First-principles data

With B3LYP, we obtain for alpha-CsSnI3 (Pm-3m) a calculated minimum direct band gap of 1.510 eV.
Calculations on ordered PbHf0.5Zr0.5O3 (P4/mmm) (at a pressure of 12 GPa) with DFT (LDA) yield a mean atomic volume of 13.0 Å^3/atom.
Calculations on ordered Si0.5Ge0.5 (P3m1) (+2% biaxial strain parallel to (0001)) with Tersoff (force field) yield a lowest Γ-point phonon frequency excluding acoustic modes (imaginary reported as negative) of 75.39 cm⁻¹.
Calculations on Pb2LiO6I (Fm-3m) with DFT-PBE yield a mean atomic volume of 13.2 Å^3/atom.
With PET-OMat-S (machine-learned potential), we obtain for AlGaInN3 (Cm) (-2.4% biaxial strain parallel to (010)) an E_strain of 14.34 meV/atom and a mean in-plane stress (negative in compression) of -7.550 GPa.
With LDA (VWN), we obtain for A15 Nb3Ga (Pm-3n) a mean density of states in a window of roughly ±0.2 eV centred on EF of 1.496 states/eV per atom.
With PET-OMat-S (machine-learned potential), we obtain for L12 Pt3Zn (Pm-3m) a mean atomic volume of 15.1 Å^3/atom. Experiment gives Pt3Zn (Pm-3m) a volume of 14.75 Å³/atom (diffraction).
Calculations on ordered CdS0.5Se0.5 (P-4m2) (-1.2% biaxial strain parallel to (001)) with DFT-PBE yield a calculated electronic band gap of 0.69 eV.
Calculations on In3GaTe2Se2 (F222) with MACE-MPA-0 (machine-learned potential) yield a formation energy per atom of -0.34 eV/atom.
With BLYP, we obtain for cesium silver antimony chloride double perovskite (Fm-3m) a conduction-band effective mass of 0.37 m_0.
With DFT (r2SCAN), we obtain for copper a mean density of states in a window of roughly ±0.2 eV centred on EF of 0.285 states/eV per atom and a mean magnitude of the group velocity on the Fermi surface of 11.42 10⁵ m/s.
With DFT-PBE, we obtain for ordered Zr0.5Ti0.5N (P4/mmm) (uniaxially strained by +1.5% along [001]) a unit-cell parameter a of 3.143 Å, a cell parameter along the c axis of 4.505 Å, a ρ_calc of 6.236 g/cm3, an average nearest-neighbor distance ⟨dNN⟩ of 2.222 Å, a minimum first-shell distance around Ti of 2.222 Å and a longest Ti–X distance (X = first-shell neighbor) of 2.252 Å.
Calculations on PbSe (Cmcm) with DFT (LDA) yield a calculated electronic band gap of 0.61 eV. In the lab, PbSe (halite, Fm-3m) shows a band gap of 0.27 eV.
With DFT (r2SCAN), we obtain for SnGeSb2Te5 (Cm) (uniaxially strained by -1% along [001]) an E_strain of 0.421 meV/atom and a stress along the uniaxial loading direction (positive for tension) of -0.375 GPa.
Calculations on Cd4As2Se (P-6m2) with DFT-PBEsol yield a mean density of states in a window of roughly ±0.2 eV centred on EF of 0.085 states/eV per atom.
Calculations on InCdLa6C2 (P4/mmm) (+0.8% biaxial strain parallel to (110)) with DFT-PBEsol yield a mean density of states in a window of roughly ±0.2 eV centred on EF of 1.013 states/eV per atom, an E_strain of 1.137 meV/atom and a mean in-plane stress (negative in compression) of 0.826 GPa.